Y2Mn2AlSb (space group Amm2)
functional: LDA (VWN)
density of states within about 0.2 eV of the Fermi level: 1.334 states/eV per atom
spin polarisation near the Fermi level: -27.14 %
largest spin moment on one atom: 2.615 μB

In3GaN3Sb (space group Pmm2)
functional: PBE+D3(BJ)
density of states within about 0.2 eV of the Fermi level: 0.135 states/eV per atom

Ca2Cd2O3S (space group P4/mmm)
functional: DFT (PBE)
remark: doubtful
density of states within about 0.2 eV of the Fermi level: 0.012 states/eV per atom

Zr2TaNb2N5 (space group Imm2), +3% uniaxial strain parallel to [100]
functional: DFT (PBE)
density of states within about 0.2 eV of the Fermi level: 0.389 states/eV per atom
uniaxial stress, positive in tension: 9.255 GPa

Cr3Te4 (space group C2/m)
functional: DFT (PBEsol)
density of states within about 0.2 eV of the Fermi level: 0.350 states/eV per atom
spin polarisation near the Fermi level: 86.95 %
largest spin moment on one atom: 3.462 μB
experiment: ordered moment = 2.68 μB (monoclinic, single crystal, for Cr, 3 K, field-dependent magnetization M(H))

SnCdTe2 (space group R-3m), with the lattice vectors of PbCdTe2
functional: DFT (PBEsol)
density of states within about 0.2 eV of the Fermi level: 0.265 states/eV per atom
mean Fermi velocity: 6.002 10⁵ m/s

AlRh (space group C2/m)
functional: DFT (PBE)
density of states within about 0.2 eV of the Fermi level: 0.504 states/eV per atom
mean Fermi velocity: 5.071 10⁵ m/s
Drude plasma energy (mean over directions): 5.421 eV
resistivity times mean free path, ρλ (mean over directions): 9.950 10⁻¹⁶ Ω m²

BaSrRu2O6 (space group Fm-3m)
functional: DFT (PBEsol)
density of states within about 0.2 eV of the Fermi level: 0.557 states/eV per atom
spin polarisation near the Fermi level: 7.71 %
largest spin moment on one atom: 1.022 μB

Y3ScCu4 (space group Im-3m), -0.5% biaxial strain in the (111) plane
functional: DFT (PBE)
density of states within about 0.2 eV of the Fermi level: 0.656 states/eV per atom
energy relative to the unstrained cell: 0.432 meV/atom
mean in-plane stress, positive in tension: -0.701 GPa

hexagonal iron germanide
functional: DFT (PBE)
density of states within about 0.2 eV of the Fermi level: 0.706 states/eV per atom
spin polarisation near the Fermi level: -41.89 %
largest spin moment on one atom: 1.536 μB
experiment: ordered moment = 1.7 μB (for Fe, roughly)

HfTaV2Si4 (space group Pmmm), on the lattice of HfTaTi2Si4
functional: DFT (PBEsol)
remark: doubtful: the average over energy may be far from the value at the Fermi level itself, and can even change the other way
density of states within about 0.2 eV of the Fermi level: 0.658 states/eV per atom

CoNi3Al4 (space group P4/mmm)
functional: DFT (PBEsol)
density of states within about 0.2 eV of the Fermi level: 0.473 states/eV per atom

Pt2AuAg (space group P2/m), ε_biax = +1.5% in the (001) plane, all other strains zero
functional: DFT (PBE)
density of states within about 0.2 eV of the Fermi level: 0.557 states/eV per atom
energy relative to the unstrained cell: 9.488 meV/atom
mean in-plane stress, positive in tension: 5.832 GPa

Co2Pt3PdSi3 (space group Amm2)
functional: DFT (r2SCAN)
density of states within about 0.2 eV of the Fermi level: 0.230 states/eV per atom
spin polarisation near the Fermi level: -50.39 %
largest spin moment on one atom: 1.454 μB

Pd5TlSe (space group P4/mmm), on the lattice of Pd5CaSe
functional: DFT (PBEsol)
density of states within about 0.2 eV of the Fermi level: 0.474 states/eV per atom

ZrCoH3 (zirconium cobalt hydride) (space group Cmcm)
functional: DFT (PBE)
density of states within about 0.2 eV of the Fermi level: 0.369 states/eV per atom
spin polarisation near the Fermi level: 1.47 %
largest spin moment on one atom: 0.658 μB

W3MoIr2Cu2 (space group Pm), +3% biaxial strain in the (010) plane
functional: DFT (r2SCAN)
density of states within about 0.2 eV of the Fermi level: 0.746 states/eV per atom
energy relative to the unstrained cell: 39.22 meV/atom
mean in-plane stress, positive in tension: 13.33 GPa

KLaTiNbO6 (space group F-43m), P = 2.5 GPa
functional: DFT (r2SCAN)
density of states within about 0.2 eV of the Fermi level: 0.209 states/eV per atom

V2WGe6 (space group C222)
functional: DFT (LDA)
density of states within about 0.2 eV of the Fermi level: 0.479 states/eV per atom

CSi3 (space group Fmm2)
functional: DFT (PBE)
density of states within about 0.2 eV of the Fermi level: 0.121 states/eV per atom

NiCd4 (space group Im-3m)
functional: DFT (PBEsol)
remark: doubtful
density of states within about 0.2 eV of the Fermi level: 0.344 states/eV per atom

1T-TiSe2 (space group P-3m1), +1% biaxial strain in the (0001) plane
functional: r2SCAN+D3(BJ)
density of states within about 0.2 eV of the Fermi level: 0.217 states/eV per atom
mean Fermi velocity: 2.913 10⁵ m/s
energy relative to the unstrained cell: 1.865 meV/atom
mean in-plane stress, positive in tension: 1.346 GPa

Pd2Si (palladium silicide) (space group P63/mmc)
functional: DFT (PBEsol)
density of states within about 0.2 eV of the Fermi level: 0.441 states/eV per atom

ScFePd (space group Imma)
functional: DFT (PBE)
density of states within about 0.2 eV of the Fermi level: 0.907 states/eV per atom
spin polarisation near the Fermi level: -42.53 %
largest spin moment on one atom: 2.420 μB

PbGe2C (space group R3m), +0.8% (11-20) biaxial strain
functional: DFT (PBEsol)
density of states within about 0.2 eV of the Fermi level: 0.123 states/eV per atom
energy relative to the unstrained cell: 1.182 meV/atom
mean in-plane stress, positive in tension: 1.202 GPa

La3Si2 (space group P4/mbm)
functional: SCAN
density of states within about 0.2 eV of the Fermi level: 1.004 states/eV per atom

HfNbMo2C2 (space group P3m1)
functional: WC
density of states within about 0.2 eV of the Fermi level: 0.447 states/eV per atom

Ni4MgSn (space group P-6m2), P = 10 GPa
functional: DFT (PBEsol)
density of states within about 0.2 eV of the Fermi level: 0.604 states/eV per atom

Nb2V3Mo3 (space group Pmm2)
functional: DFT (PBEsol)
density of states within about 0.2 eV of the Fermi level: 1.034 states/eV per atom

TiNb2MoN4 (space group P3m1), +0.5% (11-20) biaxial strain
functional: DFT (PBEsol)
density of states within about 0.2 eV of the Fermi level: 0.373 states/eV per atom
energy relative to the unstrained cell: 1.241 meV/atom
mean in-plane stress, positive in tension: 3.659 GPa

BaCuO2 (barium cuprate) (space group Cmcm)
functional: DFT (r2SCAN)
density of states within about 0.2 eV of the Fermi level: 0.167 states/eV per atom

ZrMnGa2 (space group Cmmm)
functional: AM05
density of states within about 0.2 eV of the Fermi level: 0.618 states/eV per atom
spin polarisation near the Fermi level: 1.79 %
largest spin moment on one atom: 2.671 μB